{"compound": "B2 GaRu", "space_group": "#221", "method": "GGA-PBEsol", "enthalpy of formation [eV/atom]": -0.31, "expt.": "formation enthalpy -70.8 kJ/mol, or -0.367 eV per atom (give or take 0.024, by direct synthesis calorimetry)"}
{"compound": "Ta-W-Co compound TaWCo6", "space_group": "#187", "method": "r²SCAN", "enthalpy of formation [eV/atom]": 0.02}
{"compound": "KAlSi (potassium aluminum silicide)", "space_group": "#216", "method": "GGA-PBEsol", "enthalpy of formation [eV/atom]": 0.36}
{"compound": "Ta-W compound Ta2W3", "space_group": "#166", "method": "GGA-PBE", "remark": "doubtful: it includes the strain energy of another functional's geometry", "enthalpy of formation [eV/atom]": -0.10}
{"compound": "LiTlGe", "space_group": "F-43m", "method": "GGA-PBEsol", "enthalpy of formation [eV/atom]": -0.10}
{"compound": "HfF2 (hafnium fluoride)", "space_group": "#139", "method": "SCAN", "remark": "doubtful: it includes the strain energy of another functional's geometry", "enthalpy of formation [eV/atom]": -2.40}
{"compound": "Zr2RuSi (zirconium ruthenium silicide)", "space_group": "#194", "method": "PET-MAD-S 1.6 (machine-learned potential)", "enthalpy of formation [eV/atom]": -0.35}
{"compound": "TaReMoP3 (tantalum rhenium molybdenum phosphide)", "space_group": "#174", "method": "GGA-PBEsol", "enthalpy of formation [eV/atom]": -0.70}